DFT-LDA predicts that a 2D sheet of Mo2S3Se (#8) (1-layer slab) has a theoretical band gap of 1.7 eV. When Mo2S3Se (alloy, P63/mmc) is measured, the optical gap is 1.79 eV (1 layer, photoluminescence).
DFT (PBE) gives the (010) surface of MgCdZn2O4 (Amm2) (12.0 Å film) a theoretical band gap of 0.0 eV.
PBE+D3(BJ) predicts that Ag3TeS3Cl (#160) has a theoretical band gap of 1.3 eV.
DFT (PBE) predicts that the (10-10) surface of wurtzite AlN (P63mc) (13.5 Å film) has a theoretical band gap of 2.8 eV. In the lab, bulk AlN (2H, P63mc) shows a band gap of 6.2 eV (direct).
DFT (PBE) gives the (001) surface of rock-salt ZrC (Fm-3m) (11.7 Å film) a theoretical band gap of 0.0 eV.
DFT (PBE) predicts that a (0001) slab of Ru-Ir compound RuIr2 (#164) (20.1 Å thick) has a theoretical band gap of 0.0 eV.
DFT (PBE) gives a (110) slab of Ni-Cu compound NiCu5 (#123) (3.6 Å thick) a theoretical band gap of 0.0 eV.
HSE06@PBE predicts that a (10-10) slab of wurtzite ZnSe (#186) (10.4 Å thick) has a theoretical band gap of 2.7 eV. In the lab, bulk ZnSe (wurtzite, P63mc) shows a band gap of 2.83 eV.
B3LYP+D3(BJ) predicts that Ge2N2O (#36) has a theoretical band gap of 4.3 eV.
PBE0@PBE predicts that a 2D sheet of Zr2Se3S (#8) (2 ML) has a theoretical band gap of 1.9 eV.
DFT (PBEsol) gives the silver gallium oxide AgGaO2 (#156) a theoretical band gap of 0.0 eV. Experiment gives AgGaO2 (α, delafossite, R-3m) a band gap of 2.38 eV.
HSE06 hybrid DFT predicts that a (11-20) slab of CdHg2SeTe2 (#156) (9.2 Å thick) has a theoretical band gap of 1.5 eV.
BLYP gives the strontium copper oxide Sr2CuO3 (#71) a theoretical band gap of 0.0 eV. Measurements on it find an optical gap of 1.5 eV (roughly, the absorption edge, at an unstated temperature).
HSE06@PBE predicts that Zr2Br7Cl (#1) has a theoretical band gap of 4.2 eV.
HSE06 hybrid DFT predicts that the niobium phosphide NbP (#109) (remark: doubtful: the step to a band edge, which was taken from another method's bands, may not hold here) has a theoretical band gap of 0.0 eV. In experiments on it, the band gap is 0 eV (non-centrosymmetric tetragonal, metallic, no gap).
HSE06@PBE gives the (100) surface of Ge4Si (C2/m) (17.1 Å film, hydrogen-capped) a theoretical band gap of 1.3 eV. When bulk Ge0.8Si0.2 (diamond, random alloy, Fd-3m) is measured, the band gap is 0.85 eV (300 K).
HSE06@PBE predicts that a (100) slab of Ga3P2As (#44) (3.9 Å thick) has a theoretical band gap of 2.4 eV.
BLYP gives the (001) surface of ScAlN2 (I41/amd) (8.3 Å film) a theoretical band gap of 1.5 eV.
DFT (PBE) predicts that a (11-20) slab of lanthanum titanium tantalum oxide LaTiTaO6 (#149) (7.9 Å thick) has a theoretical band gap of 2.7 eV.
GFN1-xTB (tight binding) predicts that GeSi9 (Cm) has a theoretical band gap of 0.5 eV.
DFT-LDA predicts that SbNbTe4 (#31) has a theoretical band gap of 0.0 eV.
r2SCAN+D3(BJ) predicts that WMoS3Se (#8) has a theoretical band gap of 1.1 eV.
PW91 gives the Nb-W compound Nb3W (#225) a theoretical band gap of 0.0 eV.
HSE06@PBE gives SbSeI (#62) a theoretical band gap of 2.0 eV. Experimentally, SbSeI (Pnma) has a band gap of 1.7 eV.
HSE06@PBE predicts that a (100) slab of barium strontium fluoride BaSrF4 (#129) (6.3 Å thick) has a theoretical band gap of 7.1 eV.
revPBE predicts that a (001) slab of rock-salt GeC (#225) (8.7 Å thick) has a theoretical band gap of 0.0 eV.
DFT-LDA predicts that a 2D sheet of gallium sulfide GaS (#187) (4 ML) has a theoretical band gap of 1.7 eV. Measurements on GaS (2H hexagonal, P63/mmc) find a band gap of 2.7 eV (few layers, 5 layers, spectroscopic imaging ellipsometry).
RPBE predicts that the (0001) surface of Cu2HfP2 (P-3m1) (6.1 Å film) has a theoretical band gap of 0.0 eV.
HSE06 hybrid DFT gives a slab cut parallel to the (10-10) plane of magnesium telluride MgTe (thickness of about 7 Å, with substitution of the outermost Te by Se) a theoretical band gap of 2.3 eV.
r2SCAN+D3(BJ)-ATM gives the tantalum niobium oxide Ta5NbO15 (#1) a theoretical band gap of 3.4 eV.
DFT (PBEsol) gives a (11-20) slab of Ti-In compound TiIn (#187) (7.7 Å thick) a theoretical band gap of 0.0 eV.
HSE06 hybrid DFT predicts that a 2D sheet of As4Se3S3 has a theoretical band gap of 2.9 eV.